{"compound": "CHf4P5Zr2", "space_group": "Cm", "method": "rSCAN", "remark": "doubtful: it includes the strain energy of another functional's geometry", "formation energy from the elements [eV atom⁻¹]": -1.36}
{"compound": "yttrium scandium gallium nitride YSc2Ga2N5", "space_group": "R3m", "method": "PET-OMat-S (machine-learned potential)", "formation energy from the elements [eV atom⁻¹]": -1.09}
{"compound": "NaO2STa", "space_group": "P4/mmm", "method": "r²SCAN", "formation energy from the elements [eV atom⁻¹]": -2.29}
{"compound": "cobalt nickel silicide CoNi3Si8", "space_group": "Pm-3m", "method": "PET-OMat-S (machine-learned potential)", "formation energy from the elements [eV atom⁻¹]": -0.40}
{"compound": "GeSi6C7", "space_group": "R3m", "method": "r2SCAN+rVV10", "remark": "doubtful: it includes the strain energy of another functional's geometry", "formation energy from the elements [eV atom⁻¹]": 0.69}
{"compound": "Cd2MgSe2Te", "space_group": "P3m1", "method": "PET-OMAD-S (machine-learned potential)", "formation energy from the elements [eV atom⁻¹]": -0.66}
{"compound": "CdZnSeTe", "space_group": "R3m", "method": "LDA", "formation energy from the elements [eV atom⁻¹]": -0.42}
{"compound": "potassium magnesium tin oxide K2MgSnO4", "space_group": "F-43m", "method": "GGA-PBE", "formation energy from the elements [eV atom⁻¹]": -1.67}
{"compound": "magnesium cadmium selenide Mg4CdSe5", "space_group": "R3m", "method": "GGA-PBE", "formation energy from the elements [eV atom⁻¹]": -1.13}
{"compound": "gadolinium cobalt germanide Gd3CoGe2", "space_group": "Pnma", "method": "PBE+U", "formation energy from the elements [eV atom⁻¹]": -0.68}
{"compound": "gallium aluminum arsenide Ga2AlAs3", "space_group": "Cm", "system": "44% unlike-species pairs, Cm ordering", "method": "GGA-PBE", "formation energy from the elements [eV atom⁻¹]": -0.39}
{"compound": "tantalum titanium carbide Ta3TiC4", "space_group": "Pm-3m", "method": "MACE-MPA-0 (machine-learned potential)", "formation energy from the elements [eV atom⁻¹]": -0.75}
{"compound": "Pb2ScSbO6", "space_group": "Amm2", "method": "GGA-PBEsol", "formation energy from the elements [eV atom⁻¹]": -1.85}
{"compound": "YAl3N4", "space_group": "Pmmm", "method": "GGA-PBEsol", "formation energy from the elements [eV atom⁻¹]": -1.26}
{"compound": "Pb2AsVO6", "space_group": "P4/mmm", "method": "GGA-PBEsol", "formation energy from the elements [eV atom⁻¹]": -1.49}
{"compound": "Nb-W compound NbW2", "space_group": "P-3m1", "method": "GGA-PBEsol", "formation energy from the elements [eV atom⁻¹]": 0.39}
{"compound": "GeSi3Ti2", "space_group": "Aem2", "method": "r²SCAN", "formation energy from the elements [eV atom⁻¹]": -0.27}
{"compound": "S2SbZr", "space_group": "Pmm2", "method": "r²SCAN", "remark": "doubtful: it includes the strain energy of another functional's geometry", "formation energy from the elements [eV atom⁻¹]": -0.87}
{"compound": "GaInSe2Te", "space_group": "R3m", "method": "PBE+D3(BJ)", "formation energy from the elements [eV atom⁻¹]": -0.36}
{"compound": "BST50", "space_group": "P4mm", "method": "PW91", "formation energy from the elements [eV atom⁻¹]": -3.40}
{"compound": "InGa2AlO6", "space_group": "Cm", "method": "GGA-PBEsol", "remark": "doubtful: it includes the strain energy of another functional's geometry", "formation energy from the elements [eV atom⁻¹]": -2.05}
{"compound": "Co3Ni4Al4", "space_group": "P3m1", "method": "MACE-MPA-0 (machine-learned potential)", "formation energy from the elements [eV atom⁻¹]": -0.33}
{"compound": "TiCrTe2", "space_group": "P-3m1", "method": "GGA-PBEsol", "remark": "doubtful: it includes the strain energy of another functional's geometry", "formation energy from the elements [eV atom⁻¹]": -0.29}
{"compound": "orthorhombic platinum monogermanide", "method": "LDA", "remark": "doubtful: it includes the strain energy of another functional's geometry", "formation energy from the elements [eV atom⁻¹]": -0.50, "observed": "formation enthalpy = -91 kJ/mol (by direct synthesis calorimetry)"}